1. SnBrI (space group Pnma, No. 62), +1% biaxial strain in the (001) plane: rVV10 hole mass (harmonic mean over directions) 0.553 m_e, energy relative to the unstrained cell 0.539 meV/atom, mean in-plane stress, positive in tension 0.245 GPa
2. RhPt5 (space group P4/mmm, No. 123), +4.5% biaxial strain in the (001) plane: AM05 density of states within about 0.2 eV of the Fermi level 1.863 states/eV per atom
3. Pt4NiCuGa2 (space group P4/mmm, No. 123): DFT (PBEsol) (remark: doubtful: the cell is unstable against strain in DFT) elastic constant C11 343.6 GPa, elastic constant C12 116.1 GPa, elastic constant C13 192.4 GPa, elastic constant C33 329.5 GPa, elastic constant C44 87.79 GPa
4. Ni5Ag4 (space group I4/mmm, No. 139): PET-OMat-S (machine-learned potential) lowest optical phonon at the zone centre (negative if imaginary) 56.62 cm⁻¹
5. K4Ta3NbO12 (space group Im-3m, No. 229), +2% biaxial strain in the (111) plane: HSE12 calculated smallest direct gap 3.622 eV
6. orthorhombic Bi2Se3 (space group Pnma, No. 62), -0.75% biaxial strain in the (001) plane: evGW0@r2SCAN calculated band gap 1.49 eV [measured: Bi2Se3 (R-3m): optical gap = 0.3 eV (infrared transmission and reflection on cleaved flakes)]
7. Tl6WO12 (space group R-3, No. 148): HSE06 hybrid DFT calculated smallest direct gap 1.371 eV
8. InSbSe3 (space group Cmc21): rev-vdW-DF2 volume 26.9 Å³/atom
9. Sr6SSe3Te2 (space group C2/m, No. 12): r2SCAN meta-GGA hole mass (harmonic mean over directions) 0.465 m_e
10. C12H36Cl12O6S6Tc3 (space group P-1, No. 2), at 3 GPa: DD-RSH-CAM largest spin moment on one atom 2.663 μB
11. Ta3Co7FeAl (space group P3m1): SevenNet-0 (machine-learned potential) volume 12.5 Å³/atom
12. Pb3SeTe2 (space group P-3m1, No. 164): optPBE-vdW volume 34.0 Å³/atom